First-principles data

Calculations on Ta2NbWAg2 (Cmmm) with r²SCAN+SOC yield an enthalpy of formation of 0.33 eV per atom.

With MS-B86bl, we obtain for Zr₄AuInN₂ (zirconium gold indium nitride) (No. 187) a volume of 17.0 Å^3/atom.

Calculations on α-vanadium pentoxide (No. 59) (+0.75% shear strain between [010] and [100]) with r²SCAN+D3(BJ)-ATM yield an εs of 17.3. Measurements on unstrained V2O5 (Pmmn) find a static permittivity of 13.8.

Calculations on V4Rh4Ga2BiSb (I-4) with DFT-PBEsol yield a volume of 17.1 Å^3/atom.

With DFT-PBEsol, we obtain for Pb₅SSe₄ (No. 12) an elastic-constant Debye temperature TD of 210.4 K.

Calculations on Sr₂SnPbSi (strontium tin lead silicide) (No. 6) (-1.2% biaxial strain in the (010) plane) with optB88-vdW yield a density of states within about 0.2 eV of the Fermi energy of 0.400 states/eV per atom, an E_strain of 1.925 meV/atom and a mean in-plane stress σ∥ (positive = tensile) of -0.969 GPa.

With DFT-r2SCAN, we obtain for CdMg₄SSe₄ (No. 119) (remark: without LO-TO splitting) a highest optical phonon frequency at Γ of 356 cm-1.

With rVV10, we obtain for Ti₂SSe₃ (No. 6) (+3% uniaxial strain along [100]) a density of states within about 0.2 eV of the Fermi energy of 0.262 states/eV per atom, an E_strain of 1.993 meV/atom and an axial stress under uniaxial loading (tensile positive) of 0.965 GPa.

Calculations on Sn₃S₅Se (No. 157) (+1.5% biaxial strain in the (0001) plane) with r²SCAN+D3(BJ) yield a frequency of the lowest Γ-point optical mode (negative values denote imaginary frequencies) of 70.65 cm-1.

Calculations on HfTi2O (Cmmm) with DFT-PBEsol yield an electron-phonon resistivity at 300 K of 23.2 μΩ cm.

Calculations on ScIn₄N₅ (scandium indium nitride) (No. 87) with DFT-PBEsol yield a bulk modulus B of 184 GPa.

With DFT-r2SCAN, we obtain for SnSi₃ (tin silicide) (No. 63) a volume of 23.4 Å^3/atom.

With DFT-PBEsol, we obtain for Li₃Cl₂At (No. 44) a bulk modulus B of 20 GPa.

Calculations on Ge₂F₂IBr (No. 9) with r²SCAN+rVV10 yield a theoretical density of 4.526 g/cc, a mean nearest-neighbor separation of 2.143 Å, a lattice parameter a of 7.912 Å, a b of 16.92 Å, a cell length c of 5.790 Å and a lattice parameter β (conventional cell) of 132.4 degrees.

With HSEsol, we obtain for PbSn (P-6m2) a calculated bandgap of 0.00 eV.

Calculations on AgCuIn₂Se₄ (silver copper indium selenide) (No. 82) (+1.5% shear strain between [001] and [100]) with DFT-r2SCAN yield an E_strain of 0.463 meV/atom and a shear stress of 0.379 GPa.

With DFT-PBEsol, we obtain for chalcopyrite AgAlS2 (I-42d) (+2.4% biaxial strain in the (001) plane) an E_strain of 4.587 meV/atom and a mean in-plane stress σ∥ (positive = tensile) of 1.476 GPa.

Calculations on D019 Fe3Ga (P63/mmc) (-1.6% biaxial strain in the (10-10) plane) with MS-B86bl yield a volume of 11.8 Å^3/atom. As measured, unstrained Fe3Ga (Pm-3m) has a volume of 12.45 Å³/atom (diffraction).

Calculations on HgMn₃S₂Te₂ (No. 160) with r²SCAN+rVV10 (remark: not the ground state) yield a volume of 27.2 Å^3/atom.

With DFT-HSE06, we obtain for BaCaCuGa intermetallic (No. 160) a volume of 33.6 Å^3/atom.

With HSE06+D3, we obtain for Ag₂SnBr₆ (silver tin bromide) (No. 148) (at 4 GPa) a calculated bandgap of 2.33 eV.

Calculations on SrCaPb₂O₆ (strontium calcium lead oxide) (No. 26) with DFT-HSE06 (remark: doubtful) yield a hole effective mass mh* harmonically averaged over directions of 0.830 m_0.

With PET-MAD-S 1.6 (machine-learned potential), we obtain for MgCdSi₂P₄ (No. 82) (+1.2% biaxial strain in the (001) plane) an E_strain of 1.790 meV/atom and a mean in-plane stress σ∥ (positive = tensile) of 1.094 GPa.

With DFT-r2SCAN, we obtain for NaB2NbO6 (R-3) (remark: doubtful) a hole effective mass mh* harmonically averaged over directions of 1.941 m_0.

With DFT-r2SCAN, we obtain for Mg₃HgZn₂S₂Se₄ (No. 1) a Hg–neighbour distance averaged over the 4 closest atoms of 2.638 Å.

Calculations on La₇In intermetallic (No. 225) with DFT (LDA) yield a density of states within about 0.2 eV of the Fermi energy of 1.279 states/eV per atom.

Calculations on VWCN (No. 6) with DFT-PBEsol (remark: doubtful) yield an electron-phonon resistivity at 300 K of 19.7 μΩ cm.

Calculations on La6N4SeS (C2/m) with DFT-r2SCAN (remark: without LO-TO splitting) yield a highest optical phonon frequency at Γ of 368 cm-1.

Calculations on BeCd₂S₃ (beryllium cadmium sulfide) (No. 36) with DFT-r2SCAN yield a volume of 21.0 Å^3/atom.

Calculations on Ac₂NSeI (No. 12) with PET-MAD-S 1.6 (machine-learned potential) yield a volume of 31.4 Å^3/atom.

Calculations on TaNb4Mo (Cmmm) (-2% uniaxial strain along [100]) with DFT-r2SCAN yield a frequency of the lowest Γ-point optical mode (negative values denote imaginary frequencies) of 113.5 cm-1.

Calculations on tantalum tetratelluride (TaTe₄) (No. 124) (+1.6% uniaxial strain along [001]) with DFT (LDA) (remark: without LO-TO splitting) yield a highest optical phonon frequency at Γ of 184 cm-1.